Computed values

Crystal, Space group, System, Functional, Remark, Result, observed
α-elemental tantalum, -, -, PBE, -, volume 18 Å³ per atom, volume 18.06 Å³/atom (diffraction)
WSMoO9, "P2/m, #10", -, PBEsol, -, volume 13 Å³ per atom, -
Cd2MnZnSe4, "Cm, #8", -, PBE, -, mean Se-site bond distance (CN = 4) 2.605 Å, -
HgZn4S3Se2, "R3m, #160", -, PET-MAD-S 1.6+D3(BJ) (machine-learned potential), -, formation energy -0.8 eV/atom, -
PbSb2Te4, -, nanosheet, PBE, -, ionization potential (IP) 5.2 eV, -
ordered Hf0.5Zr0.5Se2, "P21/c, #14", -, r2SCAN, doubtful: it includes the strain energy of another functional's geometry, total energy with respect to the R-3m structure -261.9 meV per atom, -
B1 silver monobromide, -, -, PBEsol, -, average electron effective mass 0.18 mₑ, "electron mass 0.289 m_e (polaron mass, cyclotron resonance)"
HfVSiGe, "Pmm2, #25", -, PET-OMAD-S (machine-learned potential), -, B0 136 GPa, -